First-principles data

r2SCAN+SOC run on δ-HfN finished: density of states within about 0.2 eV of the Fermi level = 0.295 states/eV per atom, mean Fermi velocity = 10.95 10⁵ m/s, shear modulus (Hill average) = 165.2 GPa, Young's modulus (Hill average) = 415.1 GPa, elastic constant C11 = 613.6 GPa, elastic constant C12 = 118.7 GPa; vs expt.: shear modulus = 174 GPa (rock salt), Young's modulus = 411 GPa (rock salt), C11 = 679 GPa (295 K, neutron scattering), C12 = 119 GPa (rock salt)
HSEsol run on InBP2 (P-4m2, #115) finished: calculated smallest direct gap = 1.133 eV
rev-vdW-DF2 run on WVSeTe3 (P3m1, #156) finished: density = 8.026 g/cm³, mean distance to the nearest neighbour = 2.652 Å, lattice constant a = 3.496 Å, lattice constant c = 13.62 Å, mean distance from the V site to its 6 nearest neighbours = 2.611 Å
PBEsol+U run on 1T-Li2MnO2 finished: lowest optical phonon at the zone centre (negative if imaginary) = 218.0 cm⁻¹
r2SCAN meta-GGA run on LaBiIn2O6 (R32, #155) finished: calculated smallest direct gap = 2.379 eV
MACE-MPA-0 (machine-learned potential) run on In2SbAs (P-4m2), +1.5% uniaxial strain along [001] finished: energy relative to the unstrained cell = 0.658 meV/atom, uniaxial stress, positive in tension = 0.438 GPa
DFT (PBEsol) run on W5Ta (Cmmm, #65) finished: volume = 16.0 Å³ per atom
r2SCAN meta-GGA run on CdZn3O4 (I-42m, #121), at the lattice parameters of MgZn3O4 finished: mean distance to the nearest neighbour = 1.949 Å, mean distance from the Cd site to its 4 nearest neighbours = 2.138 Å
PET-OMAD-S (machine-learned potential) run on Hf2ZrO6 (Immm), at 6 GPa finished: volume = 10.4 Å³ per atom
AM05 run on cubic perovskite NaTaO3 finished: volume = 12.3 Å³ per atom; vs expt.: volume = 12.15 Å³/atom (diffraction)
PBE+D3(BJ) run on Bi2Te2S (R-3m), -0.8% biaxial strain in the (0001) plane finished: lattice constant a = 4.208 Å, lattice constant c = 29.58 Å, density = 7.745 g/cm³, mean distance to the nearest neighbour = 3.000 Å, shortest distance from Bi to its first shell of neighbours = 2.982 Å, longest distance from Bi to its first shell of neighbours = 3.028 Å; vs expt.: unstrained Bi2Te2S (tetradymite, R-3m): a = 4.238, c = 29.589 Å, density = 7.4 g/cm³ (specific gravity of mineral)
TPSS run on PbSnO3 (Amm2, #38) (remark: doubtful: it includes the strain energy of another functional's geometry) finished: formation energy = -1.52 eV per atom
GLLB-SC run on Ga3AlN4 (P3m1, #156), biaxially strained by -0.5% in the (0001) plane finished: calculated smallest direct gap = 4.058 eV; vs expt.: Ga3AlN4 (alloy, P63mc): band gap = 3.95 eV (film, 106 nm, 300 K, spectroscopic ellipsometry)
DFT (PBEsol) run on CrTiCN (R3m, #160), at the lattice parameters of VTiCN (remark: doubtful) finished: density of states within about 0.2 eV of the Fermi level = 0.709 states/eV per atom
HSE06@PBE run on Cd3ZnS4 (P3m1), +1.2% biaxial strain in the (0001) plane finished: calculated smallest direct gap = 2.375 eV
PBE+D3(BJ) run on WReS4 (P-6m2, #187) finished: formation energy = -0.65 eV per atom
RPBE run on Sr2HfRuO6 (C2/m, #12) finished: density of states within about 0.2 eV of the Fermi level = 0.268 states/eV per atom, spin polarisation near the Fermi level = -99.06 %, largest spin moment on one atom = 1.404 μB
DFT (PBEsol) run on Zr3N2 (R3m, #160) finished: volume = 14.2 Å³ per atom
PBEsol0 run on SnS2, 2D sheet finished: ionization energy = 7.74 eV
DFT (PBE) run on NiAs-type VP (P63/mmc, #194) finished: lattice constant a = 3.139 Å, lattice constant c = 6.259 Å, density = 5.092 g/cm³, mean distance to the nearest neighbour = 2.395 Å; vs expt.: a = 3.18, c = 6.22 Å (powder X-ray diffraction), density = 5 g/cm³ (X-ray)
SevenNet-l3i5 (machine-learned potential) run on ScIn2GaO6 (R3), -3.6% biaxial strain in the (0001) plane finished: lowest optical phonon at the zone centre (negative if imaginary) = 133.3 cm⁻¹
DFT-LDA run on Li2Be2GeS (P4mm, #99) (remark: doubtful) finished: electron effective mass = 0.52 electron masses
vdW-DF-cx run on La2Ir2Ga3Sb3 (Cm, #8), biaxially strained by +2% in the (001) plane finished: density of states within about 0.2 eV of the Fermi level = 0.354 states/eV per atom
PET-OMAD-S (machine-learned potential) run on TiS (P63/mmc, #194), under uniaxial strain of +0.5% in the [0001] direction finished: volume = 14.3 Å³ per atom; vs expt.: unstrained TiS (P63/mmc): volume = 15.18 Å³/atom (diffraction)